Crystal & Space group & Case & experimental value & Method & Remark & Result \\
\hline
CdNa2Te2 & Ibam & - & - & r2SCAN+rVV10 & - & density 4.45 g cm⁻³; E_hull (compound itself excluded from the hull) 28 meV per atom; energy of cohesion 2.57 eV atom⁻¹ \\
BeB2O4 & Pc & - & - & HSE06 & - & net spin moment 0.00 μB per atom \\
MnHfB2O6(10-14) & R-3 & on: cation & - & r2SCAN+U & - & energy of adsorption of NH3 at a metal or metalloid ion site -1.65 eV \\
CsAlAs2Se5 & P1 & Ge on As's site & - & the study of a defect (r2SCAN, against HSE06's band edges, with one trapped carrier's self-interaction removed) & - & dopant defect formation energy with EF at the centre of the gap 0.83 eV \\
Ga2PtCa & Cmcm & - & - & r2SCAN & - & formation energy from the elements -0.85 eV atom⁻¹ \\
Al3GaBe2O8 & P2_1/c & - & - & r2SCAN & - & bulk modulus B0 232 GPa \\
Ni5Mn2O8 & Immm & - & - & r2SCAN & the magnetic order is undecided & net spin moment 0.00 μB per atom \\
AlFeAc2O6 & R-3 & - & - & HSE06 & - & formation energy from the elements -3.06 eV atom⁻¹ \\
chalcopyrite BeSiP2 & - & - & - & LAK & - & density 2.43 g cm⁻³; E_hull (compound itself excluded from the hull) -147 meV per atom \\
CdPd2Mn & P2/m & - & - & r2SCAN & - & net spin moment 0.00 μB per atom \\
ZnCd6Sb2Te4 & C2/c & - & - & G0W0@r2SCAN (with r2SCAN's spin-orbit coupling added) & - & theoretical smallest direct gap from G0W0 with spin-orbit coupling 0.80 eV; theoretical difference between the direct and fundamental band gaps (G0W0+SOC) 0.00 eV \\
Mg2RuCl6 & C2/m & - & - & r2SCAN & - & net spin moment 0.00 μB per atom \\
N3H12Zn5In2F15(11-1) & C2 & - & - & r2SCAN & - & surface energy γ 0.42 J/m^2 \\
Zr35Te & P-6m2 & - & - & r2SCAN & - & density 6.55 g cm⁻³; E_hull (compound itself excluded from the hull) 44 meV per atom; energy of cohesion 5.62 eV atom⁻¹; Fermi-level density of states 0.83 per eV per atom \\
CuNaTe & P6_3/mmc & - & CuNaTe (P4/nmm): volume = 22.73 Å³/atom (diffraction) & r2SCAN+rVV10 & - & cell volume per atom 23.2 A^3/atom \\
Be2LiBO4 & Pmn2_1 & neutral vacant O site, O-rich & - & r2SCAN & - & ΔEf 7.53 eV \\